DFT results

LDA run on pyrite-type RuO2 finished: lattice parameter a = 4.779 Å, density ρ = 8.097 g/cm3, ⟨d_NN⟩ = 1.957 Å; vs measured: a = 4.859 Å (time-of-flight neutron powder diffraction); RuO2 (P42/mnm): density 7.05 g/cm³
PET-OMAD-S+D3(BJ) (machine-learned potential) run on 2H-WSe2, (0001) plane strained biaxially by +1.6% finished: volume per atom = 19.3 Å^3/atom; vs measured: unstrained WSe2 (P63/mmc): volume 20.15 Å³/atom (diffraction)
PBE run on Mn2NiZnAl4 (Pmmm), (001) plane strained biaxially by -3% finished: total magnetic moment per atom = 0.57 μB/atom
CHGNet 0.3.0 (machine-learned potential) run on ReMoO6 (P4/mmm) finished: min. optical phonon freq. at Γ (imag. as negative) = -40.65 cm-1